Calculated properties

Compound	Symmetry	System	Method	Remark	Result	experiment
La2NiZnO6	R-3, #148	uniaxial strain ε = -1.5% along [0001]	DFT (PBEsol)	-	volume 11.3 Å³/atom	-
24R-carborundum	R3m, #160	at p = 4 GPa	GFN1-xTB (tight binding)	-	volume 11.1 Å³/atom	SiC (24-layer polytype, R3m) at ambient pressure: volume 10.37 Å³/atom (diffraction)
ordered Sn0.25Si1.25Ge0.5C	P3m1, #156	biaxially strained by +1% in the (10-10) plane	GFN1-xTB (tight binding)	-	volume 15.3 Å³/atom	-
Ba2TiSnO6	P4/mmm, #123	biaxially strained by -1% in the (001) plane	DFT (PBE)	-	mean electron mass 0.29 m_e	-
Sr2ScReO6	Fm-3m, #225	-	PW91	-	calculated band gap 0.00 eV	-
Hf2NbTi2C5	R3m, #160	-	DFT (PBE)	-	lattice constant a 3.183 Å; lattice constant c 38.82 Å; density 8.860 g/cm³; mean distance to the nearest neighbour 2.229 Å; shortest distance from C to its first shell of neighbours 2.203 Å; longest distance from C to its first shell of neighbours 2.305 Å	-
AuCuSnBi	Pmm2	-	r2SCAN+D3(BJ)	doubtful: it includes the strain energy of another functional's geometry	energy of formation 0.04 eV/atom	-
Nb3CrN4	Imm2, #44	at p = 3 GPa	DFT (PBEsol)	-	longest distance from Nb to its first shell of neighbours 2.238 Å; change in volume -0.869 %	-